Simulation summary

Task: estimate the MS2 result for NaBaHgBi in F-43m (+0.5% biaxial strain in the (111) plane) (remark: doubtful).
Answer: harmonic average of the effective mass of holes over crystal directions 0.194 m0

Q: What does PET-MAD-S 1.6+D3(BJ) (machine-learned potential) give for C₄H₆Cl₁₀Sn₄ in P-1?
A: The atomic volume is 20.7 A^3/atom.

Task: estimate the r2SCAN result for HgMn₆Te₇ in I-4m2 (using the HgZn₆Te₇ cell parameters).
Answer: largest local magnetic moment (spin contribution) 4.434 Bohr magnetons

Task: estimate the MACE-MPA-0 (machine-learned potential) result for Y₃CoZn₂ in P4/mmm.
Answer: bulk modulus 68 GPa

Q: What does PET-MAD-S 1.6 (machine-learned potential) give for Y₂ScInN₄ in I-4m2?
A: The atomic volume is 13.4 A^3/atom.

Q: What does r2SCAN-L give for CoPd in R-3m (under 10 GPa)?
A: The mean density of states in a window of roughly ±0.2 eV centred on EF is 1.027 states/eV per atom, the mean magnitude of the group velocity on the Fermi surface is 3.668 10⁵ m/s, the spin polarisation near the Fermi level is -75.24 % and the largest local magnetic moment (spin contribution) is 1.915 Bohr magnetons.
Experimentally, Co0.5Pd0.5 (alloy, Fm-3m) at ambient pressure has an ordered moment of 1.97 μB (for Co, magnetic diffuse neutron scattering).

Task: estimate the HSE06 result for Na3AuTe2 in I4132 (+2.4% uniaxial strain along [111]).
Answer: atomic volume 31.3 A^3/atom

Task: estimate the r2SCAN+D3(BJ) result for Zn₅CuSiO₈ in Immm.
Answer: theoretical band-gap energy 0.64 eV

Task: estimate the r2SCAN+D3(BJ) result for C16H20S2 in P-1 (remark: without LO-TO splitting).
Answer: top zone-centre optical mode 3206 1/cm

Task: estimate the PBEsol result for W6Ni7 in R-3m (+1.5% biaxial strain in the (0001) plane).
Answer: mean density of states in a window of roughly ±0.4 eV centred on EF 1.105 states/eV per atom, energy relative to the unstrained structure 9.777 meV per atom and mean in-plane stress σ∥ (positive = tensile) 8.112 GPa

Q: What does rVV10 give for C₂H₁₀BN in P2₁/c (under 1.5 GPa) (remark: doubtful)?
A: The effective mass of electrons is 2.00 m0.

Task: estimate the PBEsol result for Au₄MnTe₄ in I-42m.
Answer: net magnetic moment μ 0.43 μB/atom

Task: estimate the rVV10 result for HfZrTaTe₆ in Cm.
Answer: atomic volume 30.1 A^3/atom

Q: What does SevenNet-l3i5 (machine-learned potential) give for Ca₆Ga₂O in Fm-3m?
A: The longitudinal wave speed cL in a polycrystal is 4.462 km s⁻¹, the S-wave velocity of the polycrystalline material is 2.529 km s⁻¹ and the Debye temperature derived from elastic moduli is 284.3 K.

Task: estimate the revTPSS result for BeCaO₂ in I-42d (+1.5% isotropic strain within the (001) plane).
Answer: median of the energy distribution of optical transitions 9.179 eV, energy relative to the unstrained structure 3.606 meV per atom and mean in-plane stress σ∥ (positive = tensile) 3.944 GPa

Q: What does rev-vdW-DF2 give for HgInBr₄ in P-1 (using the HgGaBr₄ cell parameters)?
A: The harmonic average of the effective mass of holes over crystal directions is 1.114 m0.

Task: estimate the r2SCAN result for MgAl₂Nb₆C₃ in Cm (ordered, space group Cm, 67% unlike pairs).
Answer: theoretical band-gap energy 0.00 eV

Task: estimate the HSE06 result for Ba₂Nb₅O₉ in P4/mmm (+1.5% isotropic strain within the (100) plane).
Answer: theoretical band-gap energy 0.00 eV

Q: What does rev-vdW-DF2 give for ZrMo₂S₈ in C2/m?
A: The atomic volume is 22.4 A^3/atom.

Q: What does SevenNet-0 (machine-learned potential) give for CaLi in Pm-3m?
A: The VRH shear modulus G is 7.30 GPa, the aggregate Young's modulus Y (VRH) is 18.56 GPa, the C11 is 21.22 GPa, the C12 is 9.66 GPa, the C44 is 8.53 GPa and the Voigt-Reuss-Hill Poisson ratio ν_VRH is 0.271.

Task: estimate the r2SCAN result for Ti3V3MoCo in R3.
Answer: density 6.540 g cm⁻³ and mean distance to the closest neighbouring atom 2.415 Å

Q: What does HSE06 give for CSi4 in Imm2 (remark: doubtful: it includes the strain energy of another functional's geometry)?
A: The heat of formation is 0.18 eV per atom.

Q: What does HSE06 give for Ru₃Si in Fm-3m?
A: The theoretical band-gap energy is 0.00 eV.

Q: What does r2SCAN give for Th₂FeSnN₂As₂ in P-4m2?
A: The reflectance at 589 nm is 39.15 %, the 589 nm refractive index is 3.964, the extinction coefficient k at 589 nm is 1.189, the 193 nm refractive index is 1.421 and the extinction coefficient k at 193 nm is 2.285.